Computed values

## PbCsCl2Br in P4/mbm, (101) face, 9.4 Å thick
SCAN+rVV10 results
calculated lowest direct bandgap: 3.492 eV
measured: bulk PbCsCl2Br (alloy, Pnma): band gap = 2.88 eV

## Hg3STe2 in I-4m2, (100) face, 8.9 Å thick
N12-SX results
calculated lowest direct bandgap: 1.043 eV

## Ca2CdBi2 in Cmc21, (010) surface, 17.5 Å film
HSE06 results
calculated lowest direct bandgap: 0.638 eV

## Ge2Si3 in C2/c, (110) face, 4.7 Å thick hydrogen-passivated film
HSEsol results
calculated lowest direct bandgap: 3.690 eV

## PdPt2Se6 in P-31m, nanosheet, 1 ML
HSE06+D3(BJ) results
calculated lowest direct bandgap: 1.770 eV

## yttrium disulfide (YS2) in C2/m
MS0 results
calculated lowest direct bandgap: 2.832 eV

## magnesium iodide (MgI2) in R-3m
LDA results
calculated lowest direct bandgap: 3.525 eV

## magnesium telluride (MgTe) in R-3m, nanosheet, 4-layer-thick film
HSE06+D3 results
calculated lowest direct bandgap: 3.247 eV
measured: bulk MgTe (F-43m): band gap = 3.6 eV

## Al3InAs3Sb in P3m1, (11-20) face, 4.2 Å thick
HSE06 results
calculated lowest direct bandgap: 2.567 eV

## Bi2Ca3NaH in Immm
vdW-DF-cx results
calculated lowest direct bandgap: 1.222 eV

## CdPb3SeTe3 in Amm2, (010) face, 17.6 Å thick
HISS results
calculated lowest direct bandgap: 1.336 eV

## AlSc6N7 in C2/m, (100) face, 9.8 Å thick
HSE06 results
calculated lowest direct bandgap: 2.152 eV